crystal & space group & theory & result & experiment \\
\hline
tetragonal TlInSe2 & I4/mcm & HSE & volume 29 Å^3/atom & volume 27.77 Å³/atom (diffraction) \\
tetragonal HfAu$_{2}$ & I4/mmm, #139 & r²SCAN+rVV10 & ΔE$_{f}$ -0.6 eV/atom & - \\